{"compound": "Pb₃SnS₄", "space_group": "Cmmm, orthorhombic", "method": "HSE06 hybrid DFT", "calculated E_g (direct) [eV]": 0.424}
{"compound": "Na₂TlNbO₄", "space_group": "I4̄2m, tetragonal", "system": "-1% biaxial strain in the (110) plane", "method": "DD-RSH-CAM", "calculated E_g (direct) [eV]": 5.850}
{"compound": "SiBr4", "space_group": "C2/c", "system": "at 8 GPa", "method": "SCAN0", "calculated E_g (direct) [eV]": 6.386}
{"compound": "CsRbPdH₄", "space_group": "I4̄m2, tetragonal", "method": "mBJ", "calculated E_g (direct) [eV]": 3.670}
{"compound": "Sc₃In₃HfSe₈", "space_group": "R3̄m, rhombohedral", "method": "r2SCAN meta-GGA", "calculated E_g (direct) [eV]": 0.234}
{"compound": "Pb₂TiO₄", "space_group": "I4/mmm, tetragonal", "system": "on the lattice of Ca2TiO4", "method": "DD-RSH-CAM", "calculated E_g (direct) [eV]": 2.721}
{"compound": "BeTl₂TiTe₄", "space_group": "Fmm2, orthorhombic", "method": "r2SCAN meta-GGA", "calculated E_g (direct) [eV]": 0.386}
{"compound": "Cu₂SiSe₃", "space_group": "Cc, monoclinic", "system": "+2.25% biaxial strain in the (010) plane", "method": "HSE06 hybrid DFT", "calculated E_g (direct) [eV]": 1.286}
{"compound": "Ga₂F₃", "space_group": "C2/m, monoclinic", "system": "at 4 GPa", "method": "HSE06 hybrid DFT", "calculated E_g (direct) [eV]": 3.687}
{"compound": "BaCu2S2", "space_group": "I4/mmm", "lab value": "BaCu2S2 (α, Pnma): band gap 2.3 eV", "method": "GW (G₀W₀@PBE)", "calculated E_g (direct) [eV]": 0.911}
{"compound": "Sb₂SSe₂", "space_group": "P3̄m1, trigonal", "lab value": "Sb2SSe2 (alloy, Pnma): band gap 1.25 eV (nanostructure, optical absorption)", "method": "HSE06 hybrid DFT", "calculated E_g (direct) [eV]": 0.328}
{"compound": "zircon-type LuVO₄", "lab value": "band gap 3.87 eV (luminescence excitation spectra)", "method": "mBJ", "calculated E_g (direct) [eV]": 3.783}
{"compound": "scrutinyite (PbO₂)", "system": "at 8 GPa", "method": "HSE06 hybrid DFT", "calculated E_g (direct) [eV]": 0.552}
{"compound": "RbAgC₂", "space_group": "P4₂/mmc, tetragonal", "method": "DD-PBE0", "calculated E_g (direct) [eV]": 4.609}
{"compound": "MgHg5Te6", "space_group": "P3m1", "system": "+1.5% uniaxial strain along [11-20], other dimensions held", "method": "M06-SX", "calculated E_g (direct) [eV]": 0.344}
{"compound": "Lu₃O₄I", "space_group": "P4/mmm, tetragonal", "system": "on the lattice of Lu3O4At", "method": "DD-PBE0", "calculated E_g (direct) [eV]": 3.060}
{"compound": "SnGe2SiS8", "space_group": "P-4", "method": "HSE06 hybrid DFT", "calculated E_g (direct) [eV]": 3.484, "optical transition energy (median) [eV]": 6.688}
{"compound": "CuGa₄AlTe₈", "space_group": "P4̄2m, tetragonal", "system": "-1.5% uniaxial strain along [001]", "method": "DFT-LDA", "calculated E_g (direct) [eV]": 0.242}
{"compound": "GeSe2", "space_group": "Fdd2", "system": "+5.4% shear strain between [100] and [010]", "lab value": "unstrained GeSe2 (P21/c): band gap 2.5 eV (crystalline)", "method": "r²SCAN0", "calculated E_g (direct) [eV]": 3.383}
{"compound": "AgGaS₂", "space_group": "R3̄m, rhombohedral", "lab value": "AgGaS2 (chalcopyrite, I-42d): band gap 2.6 eV (direct, approximate)", "method": "MS-PBEl", "calculated E_g (direct) [eV]": 1.615}
{"compound": "Hg₄Zn₄SeSTe₆", "space_group": "P1, triclinic", "system": "+3.6% biaxial strain in the (001) plane, other dimensions held", "method": "HSE06 hybrid DFT", "calculated E_g (direct) [eV]": 0.414}
{"compound": "Li₅HCl₄", "space_group": "I4/mmm, tetragonal", "system": "+1% uniaxial strain along [110]", "method": "HSE03", "calculated E_g (direct) [eV]": 5.599}
{"compound": "BeGa2Te4", "space_group": "I-4", "method": "RS-DDH", "calculated E_g (direct) [eV]": 1.750}
{"compound": "LiTaO₂", "space_group": "P6₃/mmc, hexagonal", "method": "HSE06 hybrid DFT", "calculated E_g (direct) [eV]": 2.726, "hole eff. mass (directional harmonic avg.) [m_e]": 0.625}